DFT results

Task: estimate the LDA result for Rb₂HOCl [P2₁/m] (remark: doubtful: it includes the strain energy of another functional's geometry).
Answer: E_f -1.75 eV/atom

Task: estimate the HSE result for RbMg₄As₃ [P4/mmm].
Answer: me* 0.36 m_0

Task: estimate the SevenNet-l3i5+D3(BJ) (machine-learned potential) result for AgGa₄AlTe₈ [P-42m] (remark: without LO-TO splitting).
Answer: ω_max(Γ) 303 cm^-1

Task: estimate the LDA result for SrCuCl₄ [I4/mcm] (remark: not the ground state; doubtful: it includes the strain energy of another functional's geometry).
Answer: E_f -1.63 eV/atom

Task: estimate the vdW-DF-C09 result for Ag₂CdZrS₄ [I-42m] (under biaxial strain of -1.5% in the (100) plane).
Answer: volume 23.6 Å³ per atom

Task: estimate the GGA-PBEsol result for SrNbSbO₆ [Cm].
Answer: calculated band-gap energy 2.91 eV

Task: estimate the r²SCAN result for MgZr₃ [I4/mmm] (+1.5% biaxial strain in (001), no Poisson relaxation).
Answer: min. optical phonon freq. at Γ (imag. as negative) 105.8 cm^-1

Q: What does mBEEF give for MgTe [R3m] (under biaxial strain of +1% in the (0001) plane)?
A: The calculated minimum direct band gap is 3.312 eV.
Measurements on unstrained MgTe (F-43m) find a band gap of 3.5 eV (quoted in the Experimental column of Table 1).

Q: What does TM give for BeCd₃Se₂Te₂ [Pmm2]?
A: The volume is 28.0 Å³ per atom.

Q: What does r²SCANh give for MgBr₂ [P6₃mc]?
A: The calculated band-gap energy is 5.86 eV.
As measured, MgBr2 (P-3m1) has a band gap of 8.2 eV.

Q: What does SCAN give for Cd₂Zn₂SeTe₃ [R3m] (remark: doubtful: it includes the strain energy of another functional's geometry)?
A: The E_f is -0.49 eV/atom.

Task: estimate the HSE result for Rb₂ClBr [P4/mmm] (in the Cs₂ClBr lattice).
Answer: mean distance to the closest neighbouring atom 3.604 Å and mean Rb-site bond distance (CN = 6) 3.604 Å

Task: estimate the r²SCAN result for Cu4Zr2Se3S3 [Cm] (-1.5% biaxial strain in the (001) plane).
Answer: d_max from S to its first coordination shell 2.805 Å and lattice strain perpendicular to the (001) planes 1.356 %

Q: What does PET-OMat-S (machine-learned potential) give for La₆Sb₂Bi₃As [C2]?
A: The S-wave velocity of the polycrystalline material is 1.925 km s⁻¹ and the elastic Debye temperature θD is 195.0 K.

Q: What does HISS give for RbLiZnS₂ [C2/c] (under biaxial strain of +4.5% in the (100) plane)?
A: The calculated minimum direct band gap is 3.961 eV.

Q: What does HSE give for Mg₃Zn₂ [Immm]?
A: The calculated band-gap energy is 0.00 eV.

Task: estimate the PET-OMAD-S (machine-learned potential) result for Cs2MgI3Cl [Immm].
Answer: bulk modulus K 15 GPa

Q: What does PBEsol+DMFT give for Cd₂TiSe₂S₂ [Fmm2]?
A: The largest local d moment surviving at long times in the paramagnet is 0.000 Bohr magnetons and the highest instantaneous on-site magnetic moment of the d electrons is 1.471 Bohr magnetons.

Task: estimate the DSH result for Ba4AsSe2Br [P2/m].
Answer: calculated minimum direct band gap 1.565 eV

Task: estimate the r²SCAN result for Cs₂CaMgAs₂ [P-4m2].
Answer: volume 34.0 Å³ per atom

Q: What does HSE give for β-SrCN2 [R-3m] (+3.6% shear strain between [11-20] and [0001])?
A: The calculated minimum direct band gap is 5.372 eV, the strain-induced change in total energy is 0.418 meV per atom and the stress in shear is 0.299 GPa.

Q: What does HSE give for CsIrS2 [P-3m1]?
A: The min. optical phonon freq. at Γ (imag. as negative) is 55.67 cm^-1.

Task: estimate the PBEsol+DMFT result for alpha-Ti [P6₃/mmc] (under uniaxial strain of -1% in the [0001] direction).
Answer: largest local d moment surviving at long times in the paramagnet 0.117 Bohr magnetons, highest instantaneous on-site magnetic moment of the d electrons 1.676 Bohr magnetons and quasiparticle mass renormalisation 1.200

Task: estimate the LDA result for CsPbSb [R3m].
Answer: direction-averaged hole mass mh (harmonic mean) 0.211 m_0, isotropic shear modulus μ (Hill approximation) 11.22 GPa, Young's modulus (Voigt–Reuss–Hill average) 29.20 GPa, C11 38.22 GPa and C12 20.03 GPa

Q: What does r²SCAN give for HgCdSe₂ [R3m]?
A: The min. optical phonon freq. at Γ (imag. as negative) is 18.78 cm^-1.

Q: What does GGA-PBEsol give for Ag₃PS₄ [Pmn2₁] (under biaxial strain of -0.5% in the (100) plane)?
A: The volume is 20.6 Å³ per atom.
As measured, unstrained Ag3PS4 (Pmn21) has a volume of 21.32 Å³/atom (diffraction).

Q: What does GGA-PBEsol give for Si3C [P-4m2] (+1.6% biaxial strain in the (001) plane, other dimensions held)?
A: The mean distance to the closest neighbouring atom is 2.075 Å, the d_min(Si–first shell) is 2.003 Å and the d_max from Si to its first coordination shell is 2.289 Å.

Q: What does GGA-PBEsol give for Pb₂Zn₂S₃Te [Pm]?
A: The E_f is -0.51 eV/atom.

Q: What does rev-vdW-DF2 give for AuIn [P2₁/m]?
A: The volume is 21.3 Å³ per atom.

Task: estimate the HSE result for LaAu₃B [Pm-3m].
Answer: calculated band-gap energy 0.00 eV

Q: What does LDA give for Sr₂CaGaN₃ [P4/mmm] ([110], [001] shear strain component = +5.4%) (remark: without LO-TO splitting)?
A: The ω_max(Γ) is 824 cm^-1.

Q: What does HSE give for ZrCuAl₂ [P4/mmm]?
A: The E_f is -0.46 eV/atom.